Calculated properties

compound	space group	case	experimental value	theory	remark	total (electronic + ionic) dielectric constant
AlBN2	#8	(100) biaxial strain, ε∥ = +1.6%, ε⊥ = 0	-	DFT (PBEsol)	-	10.0
HfSnO4	#65	-	-	DFT (PBEsol)	-	17.0
CdMg3O4	#221	biaxial ε∥ = +2%, (001) plane	-	DFT (PBEsol)	-	25.1
W2SSe3	#156	-	-	PBE+D3(BJ)	-	13.0
AlInYN3	#156	-	-	DFT (PBE)	-	48.3
sphalerite ZnTe	-	uniaxial strain ∥ [001]: +1.6%, transverse dimensions constant	unstrained ZnTe (F-43m): static permittivity 10.1 (300 K)	DFT (PBE)	doubtful	12.4
NaRbSe	#216	-	-	DFT (r2SCAN)	-	7.7
zinc-blende SiGe	F-43m	+5.4% shear strain between [110] and [001]	-	DFT (r2SCAN)	-	13.2
Al2InPAs2	#119	-	-	DFT (PBEsol)	doubtful	12.8
TiO2	#227	-	TiO2 (phase not stated): static permittivity 90 (ceramic, at 1 MHz)	DFT (PBEsol)	-	7.1
zinc-blende BP	-	-	static permittivity 11	DFT (PBEsol)	-	9.5
Zn3CdS2Se2	#160	biaxial ε∥ = -1.2%, (11-20) plane	-	DFT (r2SCAN)	-	9.1